Computed values

| compound | symmetry | system | observed | functional | result |
|---|---|---|---|---|---|
| Rb2MgHfO4 | Pnnm | - | - | HSE | theoretical bandgap energy 5.04 eV |
| Zr$_3$O$_2$ | Amm2, no. 38 | spin-restricted | - | r²SCAN | mean atomic volume 15.1 Å3/atom |
| ordered NiHf$_{0.5}$Zr$_{0.5}$S$_3$ | P3m1, no. 156 | - | - | r²SCAN+rVV10 | signed distance to the hull of all other phases (positive above) 83 meV/atom; cohesive energy 5.29 eV per atom; D(E$_F$) 0.30 per eV per atom |
| Au$_3$RuP$_3$ | P2$_1$/m, no. 11 | - | - | r²SCAN+rVV10 | density 11.37 g cm⁻³; signed distance to the hull of all other phases (positive above) 80 meV/atom; cohesive energy 4.38 eV per atom; D(E$_F$) 0.23 per eV per atom |
| Be$_2$Li$_9$As$_2$O$_2$Cl$_3$(103) surface | I4/mmm, no. 139 | - | - | r²SCAN | surface energy 0.56 J/m^2 |
| ZrW | Fd-3m | - | - | r²SCAN | mean atomic volume 18.4 Å3/atom |
| GaMn$_2$Zn$_2$BiTe$_4$ | Pmn2$_1$, no. 31 | - | - | r²SCAN+rVV10 | ΔE$_f$ -0.39 eV per atom |
| Ga$_2$Ni$_3$As | P$\bar{6}$m2, no. 187 | - | - | r²SCAN | bulk modulus B$_0$ 148 GPa |
| HfZr2N4 | Pnma | - | - | r²SCAN | density 8.25 g cm⁻³; signed distance to the hull of all other phases (positive above) 78 meV/atom; cohesive energy 7.02 eV per atom |
| Ir$_2$CoNiO$_6$ | P2$_1$/m, no. 11 | - | - | r²SCAN+U | ΔE$_f$ -0.97 eV per atom |
| Nb$_2$N$_3$ | P$\bar{4}$m2, no. 115 | - | Nb2N3 (Pnma): bulk modulus 300 GPa (compression in a diamond anvil cell) | r²SCAN | bulk modulus B$_0$ 330 GPa |
| MnRe$_3$W$_{10}$Ti$_2$ | R$\bar{3}$m, no. 166 | - | - | r²SCAN | net magnetic moment μ 0.12 Bohr magnetons per atom |